When a 2D sheet of VHfSe4 is calculated with MS2, the net magnetic moment is 0.20 μB per atom. We ran PBE on matlockite (PbFCl) (#129) and found that its static dielectric constant is 66.5. When ScMg2Se3F (P-6m2) is calculated with PBEsol, the volume is 18.1 Å³ per atom. When B1 ScSe (uniaxial strain ∥ [111]: +2.4%, transverse dimensions constant) is calculated with WC, the density of states within about 0.2 eV of the Fermi level is 0.661 states/eV per atom, the mean Fermi velocity is 6.050 10⁵ m/s, the energy relative to the unstrained cell is 4.524 meV/atom and the uniaxial stress, positive in tension is 2.767 GPa. When Pb2NaRbI6 (#123) is calculated with LDA, the lowest optical phonon at the zone centre (negative if imaginary) is -79.81 cm⁻¹. When Ti (P6/mmm) is calculated with LDA, the density is 5.032 g/cm³, the mean distance to the nearest neighbour is 2.634 Å, the lattice constant a is 4.445 Å, the lattice constant c is 2.769 Å and the mean distance from the Ti site to its first shell of neighbours is 2.833 Å. In the lab, it shows a = 4.613, c = 2.825 Å (5.7 K, X-ray diffraction). In the lab, Ti (P63/mmc) shows a density of 4.5 g/cm³ (298 K). We ran PBEsol on GeSc2TiO6 (#146) (+2% biaxial (0001) strain at constant perpendicular cell length) and found that its computed band gap is 1.79 eV. When RuOsB4 (#25) is calculated with r2SCAN, the density of states within about 0.2 eV of the Fermi level is 0.190 states/eV per atom. When Ba2ZrNbO6 (P4/mmm) (+2% uniaxial strain along [100], other dimensions held) is calculated with PBE, the density of states within about 0.2 eV of the Fermi level is 0.238 states/eV per atom, the energy relative to the unstrained cell is 4.981 meV/atom and the uniaxial stress, positive in tension is 5.265 GPa. When CuYAs2 (#129) is calculated with PBEsol, the density of states within about 0.2 eV of the Fermi level is 0.258 states/eV per atom. We ran HSE06@PBE on TaNbSe5 (Pmn21) and found that its computed smallest direct gap is 1.565 eV. We ran r2SCAN on TiSnPb2O6 (#99) (initial space group P4mm) (remark: doubtful: it includes the strain energy of another functional's geometry) and found that its formation energy is -2.05 eV per atom.